DFT results

crystal	symmetry	case	lab value	functional	remark	result
zinc-blende cadmium selenide	F-43m	+0.8% biaxial strain in the (001) plane	unstrained CdSe (P63mc): volume = 28.05 Å³/atom (diffraction)	PET-MAD-S 1.6 (machine-learned potential)	-	volume 29 Å^3/atom
B3 zinc oxide	-	-	band gap = 3.27 eV (zinc blende)	HSE06@PBE	-	computed minimum direct band gap 2.445 eV
SrZnAsF	P4/nmm	-	-	DFT (PBEsol)	without LO-TO splitting	top zone-centre optical mode 293 cm⁻¹
c-boron nitride	-	-	-	DFT-LDA	-	m_e* 0.38 mₑ